Th2NiB10 (Pbam): theory against experiment

Volume
- lab: 10.15 Å³/atom (diffraction)
- calculated, DFT-r2SCAN: 10.15 Å³/atom